Computed values

2H-GaS, Sn_Ga, +1% biaxial strain in the (0001) plane, 1/16 doping | PBE+D3(BJ) | a-axis length: 3.642 Å | c lattice constant: 15.48 Å | mean dopant-site bond length (CN = 4): 2.588 Å | volumetric strain based on volume per atom: 0.555 %
LaOI (P4/nmm, no. 129), neutral V_O, supercell of 24 atoms | HSE06@PBE | theoretical widest DOS gap near the Fermi level EF: 3.052 eV | theoretical highest occupied to lowest unoccupied eigenvalue gap: 1.969 eV [expt.: undoped LaOI (P4/nmm): optical gap = 4.82 eV (powder, diffuse reflectance edge)]